Computed values

Compound & Space group & System & Theory & Remark & Result & measured \\
\hline
GaMoHf & I4mm, No. 107 & - & DFT-HSE06 & - & formation enthalpy -0.2 eV/atom & - \\
GaCsAsH & P3m1, No. 156 & - & DFT-PBEsol & - & highest Γ-point phonon frequency of the simulation cell 1616 cm⁻¹ & - \\
Cs2MgI4 & I4/mmm & - & BLYP & - & formation enthalpy -1.4 eV/atom & - \\
C6N4 & P21/c, No. 14 & under 1 GPa pressure & r2SCAN+D3(BJ) & - & lowest Γ-point phonon frequency excluding acoustic modes (imaginary reported as negative) 50.30 cm⁻¹ & - \\
Zn3S2Te & P3m1, No. 156 & (0001) plane strained biaxially by -0.5% & PBEsol on HSE06 bands with spin–orbit coupling & - & orientation-averaged electron mobility at 300 K 462.0 cm²/Vs; directionally averaged electron mobility in the plane of the applied strain at T = 300 K 447.4 cm²/Vs; electron mobility μe normal to the strain plane at 300 K 491.1 cm²/Vs; Tr(μh)/3 at T = 300 K 110.1 cm²/Vs; average hole mobility in the strained plane at 300 K 164.2 cm²/Vs; hole mobility μh normal to the plane of strain at 300 K 1.876 cm²/Vs & - \\
CoVGe & P63/mmc, No. 194 & - & AM05 & - & volume 12 A^3/atom & - \\
Al3PAs2 & I-4m2, No. 119 & - & DFT (LDA) & doubtful & effective mass of electrons 0.31 m_0 & - \\
CO2 & P42/mnm, No. 136 & - & rVV10 & doubtful: two programs disagree under rVV10 & volume 14 A^3/atom & CO2 (Pa-3): volume = 14.82 Å³/atom (150 K, diffraction) \\
AlGaInN3 & Cmc21, No. 36 & - & DFT-PBEsol & - & bulk modulus B 172 GPa & - \\
Hg3STeSe & Cc & - & DFT-r2SCAN & - & volume 30 A^3/atom & - \\
HgMgTe2 & I-42d, No. 122 & - & WC & - & calculated Eg 0.7 eV & - \\
Ga5In2P3As4 & R3m, No. 160 & - & PET-OMAD-S (machine-learned potential) & - & formation enthalpy -0.3 eV/atom & - \\
2H-WTe2 & - & ε_[0001] = -0.8%, uniaxial & DFT (LDA) & - & total energy per atom referenced to zero strain 0.257 meV per atom; σ (uniaxial, tension positive) -0.423 GPa & - \\
RuCa2N2 & I4/mmm, No. 139 & - & DFT-PBEsol & doubtful & density of states within about 0.2 eV of the Fermi energy 0.492 states/eV per atom & - \\
PbMg2GeAs4 & I-4, No. 82 & - & mBJ+SOC & - & hole conductivity effective mass (directional harmonic mean) 0.228 m_0 & - \\
ZnAlPTe & R3m & - & OFR2 & - & calculated minimum direct energy gap 1.476 eV & - \\